* monoclinic AlAg₂MgBa [C2, monoclinic]: DFT-r2SCAN heat of formation -0.21 eV atom⁻¹
* tetragonal Nb₂TaSr₄LiO₁₂ [I4/mmm, tetragonal]: vdW-DF-C09 (remark: doubtful: it includes the strain energy of another functional's geometry) heat of formation -3.29 eV atom⁻¹
* trigonal CrCdTlBr₆ [P312, trigonal]: DFT-r2SCAN (remark: doubtful: it includes the strain energy of another functional's geometry) heat of formation -1.15 eV atom⁻¹
* cubic SnInCo [F4̄3m, cubic]: PET-OMat-S (machine-learned potential) heat of formation -0.01 eV atom⁻¹
* orthorhombic Cr₂Zr₂CN₃ [Imm2, orthorhombic]: DFT-r2SCAN (remark: doubtful: it includes the strain energy of another functional's geometry) heat of formation -0.81 eV atom⁻¹
* hexagonal NbTi₅ [P6/mmm, hexagonal]: RPA@r²SCAN heat of formation 0.06 eV atom⁻¹
* trigonal Ga₂Pt₂ScMg [P3̄m1, trigonal]: DFT-PBEsol heat of formation -0.87 eV atom⁻¹
* tetragonal Bi₂RhIrBa₂F₂ [P4̄m2, tetragonal]: DFT-HSE06 (remark: doubtful: it includes the strain energy of another functional's geometry) heat of formation -1.79 eV atom⁻¹
* rhombohedral Nb₅CN₄ [R3̄m, rhombohedral]: DFT (LDA) heat of formation -1.27 eV atom⁻¹
* orthorhombic chromium monosilicide (CrSi) [P2₁2₁2₁, orthorhombic]: TM (remark: doubtful: it includes the strain energy of another functional's geometry) heat of formation -0.39 eV atom⁻¹ [lab value: CrSi (P213): formation enthalpy -12.7 kcal/mol (298 K)]
* orthorhombic GaCd₃Sr₄ [Pmm2, orthorhombic]: DFT (LDA) heat of formation -0.36 eV atom⁻¹
* tetragonal Al₄SnFe₅ [P4/mmm, tetragonal]: DFT-PBEsol heat of formation -0.23 eV atom⁻¹
* Mo2CoNiSi2 [F-43m]: optPBE-vdW (remark: doubtful: it includes the strain energy of another functional's geometry) heat of formation -0.04 eV atom⁻¹
* tetragonal Pt₃Cr₂ [I4/mmm, tetragonal]: MS0 (remark: doubtful) heat of formation -0.26 eV atom⁻¹
* orthorhombic Pd₃Ti [Pmmn, orthorhombic]: DFT (LDA) (remark: doubtful: it includes the strain energy of another functional's geometry) heat of formation -0.65 eV atom⁻¹ [lab value: Pd3Ti (P63/mmc): formation enthalpy -260 kJ/mol (powder, direct synthesis calorimetry)]
* monoclinic PtHf₂S₄Se₂ [Cm, monoclinic]: r²SCAN+D3(BJ) (remark: doubtful: it includes the strain energy of another functional's geometry) heat of formation -1.28 eV atom⁻¹
* In5Ga2SbN8 [P3m1]: MACE-MPA-0 (machine-learned potential) heat of formation 0.04 eV atom⁻¹
* cubic Pb₂SeTe [Fd3̄m, cubic]: r²SCAN+SOC (remark: doubtful: it includes the strain energy of another functional's geometry) heat of formation -0.53 eV atom⁻¹
* monoclinic PtVTiS₆ [Cm, monoclinic]: r²SCAN+rVV10 (remark: doubtful: it includes the strain energy of another functional's geometry) heat of formation -1.01 eV atom⁻¹
* monoclinic C₇H₇NO₂Te₄ [P2₁/c, monoclinic]: rMS-RPBEl (remark: doubtful: it includes the strain energy of another functional's geometry) heat of formation 0.08 eV atom⁻¹
* rhombohedral BiYRbH [R3m, rhombohedral]: PET-OMAD-S (machine-learned potential) heat of formation -0.41 eV atom⁻¹
* cubic Ni₃LiC [Pm3̄m, cubic]: SevenNet-l3i5 (machine-learned potential) heat of formation -0.17 eV atom⁻¹
* Hf2NbAl [Cmcm]: DFT-HSE06 heat of formation -0.23 eV atom⁻¹
* TaTi3C2Al2 [Pmm2]: DFT-PBEsol heat of formation -0.18 eV atom⁻¹